Computed values

ScBP2 (space group P3m1, trigonal) by DFT (PBEsol) → V/N 15.7 A^3/atom
MgAl2SnO6 (space group P-3m1), -3% biaxial strain in the (0001) plane by PBE+D3(BJ) (remark: doubtful: the gap is so narrow that the bands may be inverted) → electron effective mass m* 0.42 mₑ
Hf6BiSb (space group P-6m2, hexagonal) by SevenNet-l3i5 (machine-learned potential) → Voigt–Reuss–Hill shear modulus 15.17 GPa, Young's modulus (Voigt–Reuss–Hill average) 43.53 GPa, C11 125.5 GPa, C12 103.8 GPa, C13 92.56 GPa, C33 186.7 GPa
KBe2BO3F2 (space group R32, rhombohedral), -0.8% uniaxial strain along [11-20] by DFT (PBEsol) → E(ε) − E(0) 0.508 meV/atom, uniaxial stress σ (positive in tension) -1.585 GPa
Sr2InNbO6 (space group Fm-3m, cubic) by HSE06@PBE → computed minimum direct band gap 5.707 eV
ZrTiV2O8 (space group C222, orthorhombic), -1.5% uniaxial strain along [100], other dimensions held by DFT (PBEsol) → net magnetization 0.16 μB/atom
PtNi5 (space group P2/m, monoclinic) by TPSS → net magnetization 0.61 μB/atom
C15 ScAl2 (space group Fd-3m, cubic), +1.5% biaxial strain in the (001) plane by WC (remark: without LO-TO splitting) → highest optical phonon frequency at Γ 466 cm^-1
Ca3Sr (space group P63/mmc), on the lattice of Ba3Sr by PBE+D3 (remark: doubtful) → DOS within ~0.2 eV of E_F 1.137 states/eV per atom
willemite-II silicon nitride (space group I-43d, cubic), +3.38% shear strain between [001] and [110] by DFT-LDA (remark: doubtful) → electron effective mass m* 0.63 mₑ; vs experiment: Si3N4 (amorphous): electron mass = 0.5 m_e (film, approximate value)
Se3Cl2 (space group P21/c), -2.4% uniaxial strain along [100] by DFT-LDA → V/N 23.1 A^3/atom
PbSi2N4 (space group P21/m, monoclinic) by GFN1-xTB (tight binding) → hole conductivity effective mass (directional harmonic mean) 1.343 mₑ, Voigt–Reuss–Hill shear modulus 44.12 GPa, Young's modulus (Voigt–Reuss–Hill average) 116.0 GPa, Poisson's ratio from the Hill-averaged bulk and shear moduli 0.314, isotropic aggregate V_P 5.432 km s⁻¹
InGaAlSb3 (space group Pmm2) by PET-OMat-S (machine-learned potential) → bulk modulus B_0 42 GPa
Al4P2AsSb (space group Cm) by PET-MAD-S 1.6 (machine-learned potential) → formation energy -0.53 eV/atom
TiSiO4 (titanium orthosilicate) (space group I41md, tetragonal) by r2SCAN meta-GGA → electron effective mass m* 2.23 mₑ
PtZnSn8 (space group C222, orthorhombic) by DFT (PBE) → V/N 25.6 A^3/atom
Hf3Ti3C4 (space group P3m1, trigonal) by r2SCAN meta-GGA → DOS within ~0.2 eV of E_F 0.365 states/eV per atom
MgCd2SnO4 (space group Amm2, orthorhombic), +2% uniaxial strain along [010] by PBE+D3(BJ) → computed minimum direct band gap 0.709 eV
Cu3TaAs2I2 (space group Cmm2, orthorhombic), -1.5% biaxial strain in the (010) plane by DFT (PBEsol) → electron effective mass m* 0.88 mₑ
LiFePO4 (space group Pnma), +1% biaxial strain in the (001) plane, other dimensions held by DFT (PBEsol) → average nearest-neighbour interatomic distance 1.701 Å, minimum first-shell distance around Li 2.095 Å, largest Li–ligand distance in the first coordination shell 2.228 Å
cubic perovskite PbSnO3 (space group Pm-3m) by HSE06@PBE → computed E_g 3.15 eV; vs experiment: PbSnO3 (Fd-3m): band gap = 2.8 eV (powder, UV-vis diffuse reflectance)
bixbyite indium(III) oxide (space group Ia-3, cubic) by SCAN → computed E_g 1.52 eV; vs experiment: band gap = 2.8 eV (cubic)
Zn6SnPbO2 (space group Fm-3m) by SevenNet-0 (machine-learned potential) → formation energy -0.10 eV/atom
α-cesium lead triiodide (space group Pm-3m, cubic) by vdW-DF-cx → computed E_g 1.46 eV
IrCu (space group Pm-3m, cubic) by PET-OMAD-S (machine-learned potential) → Voigt–Reuss–Hill shear modulus 58.15 GPa, Young's modulus (Voigt–Reuss–Hill average) 161.8 GPa, E − E(P-1) -139.3 meV/atom, Poisson's ratio from the Hill-averaged bulk and shear moduli 0.391
clinopyroxene MgGeO3 (space group C2/c) by r2SCAN meta-GGA → hole conductivity effective mass (directional harmonic mean) 2.012 mₑ
ZrSe2, sheet, +3% uniaxial strain in its plane, at right angles to a shortest lattice vector by r2SCAN meta-GGA → electron affinity χ 5.15 eV
In2Au3Sn2 (space group C2/m, monoclinic), on the lattice of In2Cu3Sn2 by DFT (PBE) → DOS within ~0.2 eV of E_F 0.343 states/eV per atom
tausonite (STO), +0.5% uniaxial strain along [111] by GW (G₀W₀@PBE) → computed E_g 3.38 eV; vs experiment: unstrained SrTiO3 (cubic perovskite, Pm-3m): band gap = 3.25 eV
rhombohedral bismuth (space group R-3m, rhombohedral), +4.5% shear strain between [0001] and [11-20] by DFT (PBEsol) (remark: doubtful: the average over energy may be far from the value at the Fermi level itself, and can even change the other way) → DOS within ~0.2 eV of E_F 0.095 states/eV per atom
AlWCo4 (space group F-43m, cubic) by DFT (PBEsol) → net magnetization 0.22 μB/atom
PbAl2ZrO6 (space group P4/mmm, tetragonal) by SCAN → computed minimum direct band gap 3.070 eV